DFT results

According to DFT (r2SCAN), BaO (P63/mmc) has an ε∞ of 3.44, a min ω_opt(Γ) of 78 cm-1 and a highest zone-centre vibrational frequency including the LO shift of 424 cm-1. When BaO (Fm-3m) is measured, the electronic permittivity is 3.83.
At the hybrid DFT (HSE06) level, tetragonal lutetium tantalate (I41md) shows an ε∞ of 4.18, a min ω_opt(Γ) of 69 cm-1 and a highest zone-centre vibrational frequency including the LO shift of 866 cm-1. Experiment gives LuTaO4 (M'-type fergusonite, P2/a, P2/c) an electronic permittivity of 4.18 (ceramic, 300 K, infrared reflectivity fit).
According to HSE06, on the structure from r2SCAN+U, monoclinic TiMnSiO5 (C2/c) has an ε∞ of 4.09.
According to HSEsol, tetragonal Be4HgTe5 (I-4) has an ε∞ of 7.64, a min ω_opt(Γ) of 62 cm-1 and a highest zone-centre vibrational frequency including the LO shift of 502 cm-1.
At the r2SCANh level, hexagonal Ta3IrO9 (P63) shows an ε∞ of 5.80, a min ω_opt(Γ) of 58 cm-1 and a highest zone-centre vibrational frequency including the LO shift of 913 cm-1.
According to r2SCANh, scheelite-type PWO has an ε∞ of 4.39, a min ω_opt(Γ) of 60 cm-1 and a highest zone-centre vibrational frequency including the LO shift of 936 cm-1. Measurements on it find an electronic permittivity of 4.3 (single crystal, in the basal plane, 293 K, infrared reflectivity oscillator fit).
According to r2SCAN0, Y2W3O12 (Pba2) has an ε∞ of 2.88.
At the DFT (r2SCAN) level, tetragonal TiZr2GeO8 (I-42m) shows an ε∞ of 5.53, a min ω_opt(Γ) of 145 cm-1, a highest zone-centre vibrational frequency including the LO shift of 787 cm-1 and a mean infrared-active phonon frequency of 229 cm-1.
According to r2SCANh, tetragonal AlZnON (P41212) has an ε∞ of 4.52, a min ω_opt(Γ) of 104 cm-1 and a highest zone-centre vibrational frequency including the LO shift of 791 cm-1.
At the HSE06, on the structure from r2SCAN+U level, cubic NiMg3O4 (Pm-3m) shows an ε∞ of 3.54.
According to DFT (r2SCAN), triclinic TlCs2Ge3F9 (P1) has an ε∞ of 2.53, a min ω_opt(Γ) of 28 cm-1, a highest zone-centre vibrational frequency including the LO shift of 582 cm-1 and a mean infrared-active phonon frequency of 44 cm-1.
According to HSE06, on the structure from r2SCAN+U, perovskite VCdO3 has an ε∞ of 6.38.